Computed values

* Sb2SeTe2 (space group R3m), sheet, 3 layers: HSE06 calculated E_gap 0.24 eV; vs experiment: bulk Sb2SeTe2 (alloy, R-3m): band gap = 0.42 eV (98 K, FTIR)
* rutile MgF2 (space group P42/mnm, tetragonal): PBEsol+D3(BJ) calculated E_gap 6.93 eV; vs experiment: band gap = 12.0 eV
* BaSeS3 (0 0 1) (space group P21/m, monoclinic), 13.6 Å slab: PBE0@PBE calculated E_gap 2.72 eV
* TiPN3 (space group Amm2): HSE06 calculated E_gap 1.71 eV
* ScTaGe4 (space group F222, orthorhombic): PBEsol calculated E_gap 0.00 eV
* zinc blende GaP (1 1 0) (space group F-43m, cubic), 5.8 Å slab: HSE06@PBE calculated E_gap 1.14 eV; vs experiment: GaP (F-43m): band gap = 2.3 eV (p-type)
* La4N2S3 (space group Pnnm), (100) surface, 13.6 Å film: r2SCAN+D3(BJ) calculated E_gap 0.74 eV
* GeC5 (space group P3m1), (11-20) surface, 4.1 Å film: r2SCAN calculated E_gap 0.00 eV
* WSSe (space group R3m), sheet, 3 layers: HSE06@PBE calculated E_gap 0.99 eV; vs experiment: WSSe (R3m): optical gap = 1.84 eV (film, 1 layer, photoluminescence band centre)
* ordered GaTe0.5Se0.5 (space group R3m, rhombohedral), two-dimensional crystal, 2-layer stack: HSE06@PBE calculated E_gap 1.58 eV; vs experiment: GaTe0.5Se0.5 (alloy, monoclinic, C2/m): band gap = 1.8 eV (nanostructure, photoluminescence)
* Ca2P (10-11) (space group R-3m, rhombohedral), 10.6 Å slab: r2SCAN calculated E_gap 0.00 eV
* MoSeTe (space group P3m1, trigonal), two-dimensional crystal, 1 ML: LDA calculated E_gap 1.32 eV